Crystal & Symmetry & Case & experimental value & Theory & Remark & Result \\
\hline
InGaSTe2 & Cc & -1% biaxial strain in the (001) plane & - & DFT-HSE06 & - & calculated band-gap energy 2.11 eV \\
MnCoZn$_{4}$ & P4/mmm, no. 123 & -3% uniaxial strain along [100] & - & DFT-r2SCAN & doubtful & min. optical phonon freq. at Γ (imag. as negative) 88.09 cm-1 \\
CoNbO$_{3}$ & R$\bar{3}$, no. 148 & - & - & PET-OMat-S (machine-learned potential) & not the ground state & isotropic shear modulus μ (Hill approximation) 43.66 GPa; VRH Young's modulus 118.3 GPa; C$_{11}$ 192.6 GPa; C$_{12}$ 107.1 GPa; C$_{13}$ 114.2 GPa; C$_{33}$ 165.8 GPa \\
ordered Cd$_{0.2}$Zn$_{0.8}$Se$_{0.4}$Te$_{0.6}$ & R3m, no. 160 & -1% uniaxial strain along [1-100] & - & PET-OMat-S (machine-learned potential) & - & strain energy per atom 0.458 meV per atom; stress along the uniaxial loading direction (positive for tension) -0.527 GPa \\
Ba2ZnAl7 & P-4m2 & - & - & DFT-r2SCAN & - & intrinsic resistivity at 300 K 27.4 micro-ohm cm \\
TiNbW2N4 & Pmm2 & - & - & MACE-MPA-0 (machine-learned potential) & - & isotropic shear modulus μ (Hill approximation) 157.2 GPa; VRH Young's modulus 414.4 GPa; ν$_{H}$ 0.318; longitudinal wave velocity of the polycrystalline aggregate 7.101 km s⁻¹; v$_{t}$ (polycrystal) 3.671 km s⁻¹; Debye characteristic temperature from elastic data 567.1 K \\
BaWS$_{4}$ & I4$_{1}$/a, no. 88 & - & - & DFT-PBEsol & - & directionally averaged hole effective mass (harmonic mean) 1.228 mₑ \\
ZrHfAg & P4/nmm & on the lattice of ZrTaAg & - & DFT-r2SCAN & - & ρλ product along [001] 17.38 10⁻¹⁶ Ω m² \\
La$_{4}$SiSeS$_{2}$ & P2/m, no. 10 & - & - & optB88-vdW & - & density of states within about 0.2 eV of the Fermi energy 0.379 states/eV per atom \\
ZrTa$_{2}$Ru & P4mm, no. 99 & - & - & PET-OMAD-S (machine-learned potential) & - & E$_{form}$ -0.22 eV per atom \\
Al$_{3}$AsSb$_{2}$ & P3m1, no. 156 & at 0.5 GPa & - & DFT-r2SCAN & - & min. optical phonon freq. at Γ (imag. as negative) 49.97 cm-1; average lattice thermal conductivity at 300 K 39.17 W/(m K); in-plane (⊥ c) lattice thermal conductivity at 300 K 41.52 W/(m K); c-axis lattice thermal conductivity at 300 K 34.48 W/(m K); κ$_{l}$,avg (300 K, no isotope scattering) 40.12 W/(m K) \\
SnSi2Ge3 & P3m1 & - & - & AM05 & - & average volume per atom 23.9 Å3/atom \\
SrTiF$_{5}$ & C2/c, no. 15 & - & - & r2SCAN+rVV10 & doubtful & average electron effective mass 5.02 mₑ \\
MoIrSi & Imma, no. 74 & on the lattice of MoIrAl & - & DFT-HSE06 & - & density of states within about 0.2 eV of the Fermi energy 0.442 states/eV per atom \\
Ge$_{2}$Si$_{5}$C & Pmm2, no. 25 & - & - & PET-OMat-S (machine-learned potential) & without LO-TO splitting & highest phonon wavenumber at q = 0 (without LO–TO splitting) 697 cm-1 \\
W2CuPt & P4/mmm & - & - & DFT-r2SCAN & - & average volume per atom 14.6 Å3/atom \\
RbNa$_{2}$CuS$_{2}$ & I4/mmm, no. 139 & - & - & DFT-r2SCAN & - & E$_{form}$ -1.06 eV per atom \\
NaCl-type sodium bromide & - & - & volume = 26.65 Å³/atom (305 K, diffraction) & SCAN+rVV10 & - & average volume per atom 25.2 Å3/atom \\
4H-germanium & - & -2.4% uniaxial strain along [11-20], other dimensions held & unstrained Ge (diamond, Fd-3m): highest zone-centre phonon = 300.6 cm⁻¹ (Raman) & DFT-r2SCAN & without LO-TO splitting & highest phonon wavenumber at q = 0 (without LO–TO splitting) 307 cm-1 \\
InNbO4 & Cmmm & - & InNbO4 (P2/c): highest zone-centre phonon = 817 cm⁻¹ (powder, Raman spectroscopy) & DFT-PBEsol & without LO-TO splitting & highest phonon wavenumber at q = 0 (without LO–TO splitting) 774 cm-1 \\
RbIrS$_{2}$ & R$\bar{3}$m, no. 166 & - & - & vdW-DF3-opt1 & - & average volume per atom 20.6 Å3/atom \\
GaBP$_{2}$ & P3m1, no. 156 & - & - & DFT-PBEsol & - & C$_{44}$ 62.09 GPa; ν$_{H}$ 0.231; empirical-model Hv 10.88 GPa; longitudinal wave velocity of the polycrystalline aggregate 7.364 km s⁻¹; v$_{t}$ (polycrystal) 4.356 km s⁻¹; Debye characteristic temperature from elastic data 575.2 K \\
NiSb$_{2}$ (nickel diantimonide) & Fm$\bar{3}$m, no. 225 & - & NiSb2 (Pnnm): volume = 19.00 Å³/atom (diffraction) & optB88-vdW & - & average volume per atom 22.2 Å3/atom \\
Cu$_{2}$SiTe$_{3}$ & Cm, no. 8 & - & - & SevenNet-0 (machine-learned potential) & - & highest Gamma-point phonon wavenumber of the calculated cell 330.8 cm-1 \\
Ta$_{2}$NiAu & P4mm, no. 99 & - & - & DFT (LDA) & - & density of states within about 0.2 eV of the Fermi energy 0.686 states/eV per atom; average Fermi velocity 2.859 10⁵ m/s \\
Li$_{2}$MgSiSe$_{3}$S & P1, no. 1 & - & - & DFT-PBEsol & - & calculated min. direct gap 2.918 eV \\
ordered Cd$_{0.5}$Hg$_{0.5}$Se$_{0.25}$S$_{0.5}$Te$_{0.25}$ & Pm, no. 6 & - & - & DFT-PBEsol & - & v$_{t}$ (polycrystal) 1.460 km s⁻¹; Debye characteristic temperature from elastic data 161.4 K \\
PbTi$_{2}$O$_{5}$ & C2, no. 5 & - & - & MACE-MPA-0 (machine-learned potential) & - & E$_{form}$ -2.74 eV per atom \\
Ta$_{2}$Co & I4/mcm, no. 140 & -1% biaxial strain in the (110) plane & unstrained Ta2Co (I4/mcm): volume = 15.49 Å³/atom (diffraction) & r2SCAN+SOC & - & average volume per atom 15.1 Å3/atom \\
SnC$_{2}$N$_{4}$ & Pn$\bar{3}$m, no. 224 & - & - & DFT-HSE06 & - & average volume per atom 27.5 Å3/atom \\
Cs$_{2}$BaH$_{4}$ & I4/mmm, no. 139 & - & - & PET-MAD-S 1.6+D3(BJ) (machine-learned potential) & - & min. optical phonon freq. at Γ (imag. as negative) -176.4 cm-1 \\
La6MnZnN2 & I4/mmm & +1.2% biaxial strain in the (110) plane & - & DFT-HSE06 & doubtful & average volume per atom 25.9 Å3/atom \\